Computed values

According to SevenNet-l3i5 (machine-learned potential), ScPdCuGe2 (#119) (-2.4% biaxial strain in the (001) plane) has a volume of 16.3 Å³ per atom. According to TPSSh, Rb2Li2SeTe (P4mm) has a calculated smallest direct gap of 3.147 eV. According to vdW-DF-C09, 2H-BaNiO3 (#194) (+1.5% biaxial strain in the (10-10) plane) has an energy relative to the unstrained cell of 4.300 meV/atom and a mean in-plane stress, positive in tension of 3.433 GPa. According to PBEsol, RbIrS2 (#166) has a mean electron mass of 0.35 electron masses. At the r2SCAN+SOC level, ZnY3C (#221) (remark: doubtful: the average over energy may be far from the value at the Fermi level itself, and can even change the other way) shows a density of states within about 0.2 eV of the Fermi level of 1.290 states/eV per atom. According to WC, Mg3Y2Sc (P4/mmm) (remark: without LO-TO splitting) has a top optical phonon of 250 cm⁻¹. At the LDA level, B11 TiAg (remark: doubtful) shows a mean Fermi velocity of 3.626 10⁵ m/s. At the PBEsol level, HfTiNbN3 (#107) (at 3 GPa) (remark: without LO-TO splitting) shows a top optical phonon of 643 cm⁻¹. At the r2SCAN level, Mg2CdHg4S7 (#160) shows a calculated band gap of 0.53 eV. At the r2SCAN level, Pb4HgSTe4 (#166) shows an energy of formation of -0.42 eV per atom. According to PET-OMAD-S (machine-learned potential), GaAlB2N4 (#160) (+0.5% biaxial strain in the (0001) plane) has a mean lattice thermal conductivity at 300 K of 28.79 W/(m K), a lattice thermal conductivity across the c axis at 300 K of 34.86 W/(m K) and a mean lattice thermal conductivity at 300 K with a single isotope of each element of 29.75 W/(m K). At the MACE-MPA-0 (machine-learned potential) level, GeSiC (#156) (-3% uniaxial strain along [0001], other dimensions held) shows an energy relative to the unstrained cell of 8.968 meV/atom and a uniaxial stress, positive in tension of -7.030 GPa. According to r2SCAN, SiC (P3m1) (-3% uniaxial strain along [11-20]) (remark: without LO-TO splitting) has a top optical phonon of 958 cm⁻¹. In experiments on unstrained SiC (3C (zinc blende), F-43m), the highest zone-centre phonon is 797.5 cm⁻¹ (292 K, FTIR reflectance). At the rVV10 level, MnS2 (#164) shows a volume of 18.1 Å³ per atom. In experiments on MnS2 (Pa-3), the volume is 18.76 Å³/atom (diffraction). At the HSE06 level, AuNi5 (#65) (remark: doubtful: the cell isn't fully relaxed) shows a net moment of 0.77 μB per atom. According to HSE06, MgSc2ZrO (#123) has an energy of formation of -1.19 eV per atom. According to LDA, La3NOSeS (#8) (remark: doubtful: it includes the strain energy of another functional's geometry) has an energy of formation of -2.46 eV per atom. At the revTPSS level, LaYMo2N6 (#6) (remark: doubtful: it includes the strain energy of another functional's geometry) shows an energy of mixing from YMoN3 and LaMoN3 in the P21/m structure of 16.71 meV/atom. According to PBEsol, Al2CS (#122) has a long-wavelength refractive index (mean over directions) of 2.587. According to r2SCAN, V3Cu2 (I4/mmm) (at 6 GPa) has a lowest optical phonon at the zone centre (negative if imaginary) of 155.3 cm⁻¹. At the PBEsol level, Ti4PdAg3 (P4/mmm) shows a bulk modulus of 138 GPa. According to LDA, Sc2MnIr2Sn (#164) (remark: doubtful: it includes the strain energy of another functional's geometry) has an energy of formation of -0.51 eV per atom. At the r2SCAN level, LuInS2 (#160) (on the lattice of LuInSe2) shows a mean distance to the nearest neighbour of 2.794 Å and a mean distance from the S site to its 3 nearest neighbours of 2.740 Å. At the LDA level, Li2TiI6 (R-3) (remark: without LO-TO splitting) shows a top optical phonon of 301 cm⁻¹. At the HSE12s level, Ta2V3Cr (#166) shows a volume of 14.4 Å³ per atom. According to PBEsol, BaRh2GeAs (#107) (+3% biaxial strain in the (001) plane) has a volume of 21.2 Å³ per atom. According to r2SCAN+rVV10, HgCN2 (#14) has a volume of 15.0 Å³ per atom. Experiment gives HgCN2 (P21/c) a volume of 15.25 Å³/atom (diffraction). At the PET-OMAD-S (machine-learned potential) level, K2CdBr2Cl2 (#12) shows an elastic Debye temperature of 174.9 K. According to LDA, Mo2NiGa (#216) has a volume of 13.6 Å³ per atom. According to rev-vdW-DF2, CaZnAuAl (Cmc21) has a calculated band gap of 0.00 eV. At the PBEsol level, Cd3HgSeTe3 (#38) shows a volume of 26.4 Å³ per atom. According to r2SCAN, MgCN2 (R-3m) (+0.75% biaxial strain in the (0001) plane) has a volume of 10.9 Å³ per atom.